First-principles data

[a mean-field microkinetic model on rev-vdW-DF2 (worse than guessing on published processes)] Co(acac)2/purge/Si₃H₈/purge thermal ALD cycle for CoSi on CoSi(100) (Co/Si termination), doses: 10 Pa for 2 s then 100 Pa for 10 s, with 5 s purges, acac: acetylacetonate (remark: this model missed its lab check; growth from the precursor alone may be false; the model has no sink for the precursor's carbon, so any that stays limits growth; no growth of CoSi, with solid SiO2 favoured; that may be false, as this functional puts deposition too far uphill; not yet steady): net per-cycle Co growth at 100 °C = 0.0057 atoms/nm², net per-cycle Si growth at 100 °C = 0.011 atoms/nm², net per-cycle Co growth at 300 °C = 0.00 atoms/nm², net per-cycle Si growth at 300 °C = 0.0070 atoms/nm², net per-cycle Co growth at 400 °C = 0.018 atoms/nm², net per-cycle Si growth at 400 °C = 0.037 atoms/nm²
[HISS] 4H-carborundum (P6₃mc), substitutional beryllium on the carbon site (Be_C), on the quasi-cubic site of C, net spin 1 μB at charge -1 and 0 μB at charge -2 (remark: the same atoms are lower as another defect; such values missed their lab check): FWHM at 0 K of the luminescence from electron capture by a centre of charge -1 = 0.42 eV, free-to-bound emission linewidth at 0 K (hole capture in charge state -2) = 0.41 eV
[r2SCAN ΔSCF on r2SCAN+rVV10 geometries] Ru(0001), with a quarter layer of O in hcp hollows (2×2), N atom (bonded to 2 C, and to Ru of the surface) of intact adsorbed pyridine, coverage 0.99 per nm² (remark: not checked against measurements): core-level N 1s binding-energy shift (relative to N bonded to 2 C in gaseous pyridine, after adding the adsorbate-free surface's work function) = -0.14 eV, initial-state part of the N 1s shift (relative to N bonded to 2 C in gaseous pyridine, after adding the adsorbate-free surface's work function) = 2.82 eV, final-state (screening) part of the N 1s shift (relative to N bonded to 2 C in gaseous pyridine, after adding the adsorbate-free surface's work function) = -2.96 eV
[harmonic transition-state theory on rev-vdW-DF2] bond scission of adsorbed Ir(CH₂CHCH₂)₂ that gives Ir(CH₂CHCH₂)(CH₂CCH₂)* and H* on iridium (211) (remark: this method missed its lab check on barriers): decadic logarithm of the forward rate coefficient in s⁻¹ at 200 °C = 7.7, decadic logarithm of the forward rate coefficient in s⁻¹ at 300 °C = 8.7, decadic logarithm of the forward rate coefficient in s⁻¹ at 400 °C = 9.3, log10 of the reverse reaction rate per site in s⁻¹ at unit coverages and 300 °C = 4.2
[rev-vdW-DF2] adsorbed HfCl₄ on clean Pnma NiSi(010), with b the shortest cell edge, coverage 0.89 per nm², intact (remark: may include a relaxation of the slab itself; the thin slab distorts; the surface is metastable, as it has a lower form): minimum Hf-Ni distance between adsorbate Hf and surface Ni = 2.44 Å
[r2SCAN + a Boltzmann size-effect model] YAu₂Si₂ (I4/mmm), (111) top surface, current along [1-10], single crystal with fully diffuse surfaces (remark: not checked against measurements; its bulk resistivity comes from a calculation that missed its lab check): 295 K resistivity of a square nanowire, 5 nm × 5 nm cross-section = 50.5 μΩ·cm, 295 K resistivity of a square nanowire, 10 nm × 10 nm cross-section = 34.4 μΩ·cm, 295 K resistivity of a square nanowire, 20 nm × 20 nm cross-section = 26.2 μΩ·cm
[r2SCAN+rVV10//rev-vdW-DF2] Zr₃Al₂ (P4₂/mnm): heat of formation = -0.5 eV atom⁻¹ [observed: formation enthalpy = -245 kJ/mol (tetragonal Al2Zr3 type (tP20), 298 K, solution calorimetry in liquid Al)]
[PBEsol (partly with r2SCAN force constants) + T-matrix and Boltzmann transport] alpha-Al2O3 (R-3c), interstitial F, charge -1, no free-carrier scattering, 1e20 defects/cm³ (remark: the same calculation in r2SCAN missed its lab check on dopants that give free carriers; the defect's scattering is probably a little low): lattice thermal conductivity perpendicular to the c axis at room temperature = 30.4 W m⁻¹ K⁻¹, κ_L ∥ c at room temperature = 31.1 W m⁻¹ K⁻¹